Calculated properties

## ordered Mg₀.₄Cd₀.₂Zn₀.₄O (R3m, No. 160)
r2SCAN meta-GGA results
conduction-band effective mass: 0.27 m₀

## Na₃OCl (Pm3̄m, No. 221), +2% (111) biaxial strain, out-of-plane dimension fixed
DFT-LDA results
conduction-band effective mass: 0.35 m₀

## ordered W₀.₅Mo₀.₅S₂ (P6̄m2, No. 187), -1.5% biaxial strain parallel to (0001)
optB88-vdW results
conduction-band effective mass: 0.51 m₀

## LiHNb₂O₆ (R3, No. 146)
r2SCAN meta-GGA results
remark: doubtful
conduction-band effective mass: 1.76 m₀

## natroxalate (NaCO₂)
rev-vdW-DF2 results
conduction-band effective mass: 2.52 m₀

## ordered In₀.₄Ga₀.₄Al₀.₂N (C222₁, No. 20), uniaxially strained by -0.5% along [010]
TASK results
conduction-band effective mass: 0.16 m₀

## ordered Ga₀.₂Al₀.₈As (Cm, No. 8)
GGA-PBEsol results
remark: doubtful
conduction-band effective mass: 0.32 m₀

## ordered In₀.₅Al₀.₅Sb (P4̄m2, No. 115), sheared by +3% between the [001] and [110] axes
DFT-LDA results
conduction-band effective mass: 0.04 m₀

## LiZnP (F-43m)
GGA-PBEsol results
conduction-band effective mass: 0.31 m₀

## Ge3SiO8 (C2/m), +2% uniaxial strain along [001], other dimensions held
LAK results
conduction-band effective mass: 0.30 m₀

## AlSb (F4̄3m, No. 216)
r²SCAN+SOC results
conduction-band effective mass: 0.31 m₀
observed: electron mass 0.39 m_e (zincblende)

## α-Ga₄GeO₈ (C2/m, No. 12)
GGA-PBEsol results
conduction-band effective mass: 0.26 m₀

## BaCdAsF (P4/nmm, No. 129)
GGA-PBEsol results
conduction-band effective mass: 0.24 m₀

## Li₃TaO₄ (Pmn2₁, No. 31), uniaxially strained by -0.5% along [001]
r2SCAN meta-GGA results
conduction-band effective mass: 0.69 m₀

## ordered Mg₀.₅Zn₀.₅O (Pm, No. 6), -1% biaxial strain parallel to (010)
GLLB-SC results
conduction-band effective mass: 0.36 m₀

## α-Ga₂O₃, +1% (0001) biaxial strain, out-of-plane dimension fixed
GGA-PBE results
conduction-band effective mass: 0.20 m₀
observed: Ga2O3 (alpha (corundum, rhombohedral), R-3c): electron mass 0.316 m_e (film, along c, infrared ellipsometry)